DFT results

DFT-r2SCAN gives triclinic CuMnO2 (space group P-1, #2) (+2% [100] uniaxial strain, lateral dimensions fixed) a net spin moment of 0.0 μB/atom.

DFT-r2SCAN predicts that rhombohedral KCrSe2 (space group R-3m, #166) has a net spin moment of 0.8 μB/atom. When KCrSe2 (R-3m) is measured, the saturation moment per atom is 0.6825 μB (in a saturating field, 2 K, vibrating-sample magnetometry).

rVV10 predicts that monoclinic MnGeSe4 (space group C2/m, #12) (same cell size and shape as MnGeS4) has a net spin moment of 0.4 μB/atom.

DFT-r2SCAN predicts that rhombohedral CuMn2Co3O8 (space group R-3m, #166) has a net spin moment of 0.0 μB/atom.

DFT-r2SCAN gives tetragonal Cd3Dy (space group I4/mmm, #139) (-2.4% [110] uniaxial strain) a net spin moment of 0.0 μB/atom.

DFT-PBEsol predicts that ferberite (FeWO4) (space group P2/c) (+2.25% biaxial strain in the (001) plane) has a net spin moment of 0.7 μB/atom.

AM05 predicts that trigonal Li14Mn2O9 (space group P-3, #147) ((0001) biaxial strain, ε = +3%) has a net spin moment of 0.4 μB/atom.

DFT-PBEsol gives monoclinic KFeSe2 (space group C2/c, #15) ((001) biaxial strain, ε = +0.75%) a net spin moment of 0.0 μB/atom.

DFT-PBEsol gives tetragonal Mn3Ag4In (space group I4/mmm, #139) (same cell size and shape as Mn3Pd4In) a net spin moment of 1.4 μB/atom.

HLE16 gives rhombohedral Ba3NiO4 (space group R-3c, #167) a net spin moment of 0.2 μB/atom.

SCAN gives rhombohedral TlFeF6 (space group R-3, #148) a net spin moment of 0.6 μB/atom.

DFT-r2SCAN gives tetragonal CrPt5 (space group P4/mmm, #123) ((001) biaxial strain, ε = +1%) (remark: doubtful: the run may have ended in a false, metastable or unconverged electronic or spin state) a net spin moment of 0.0 μB/atom.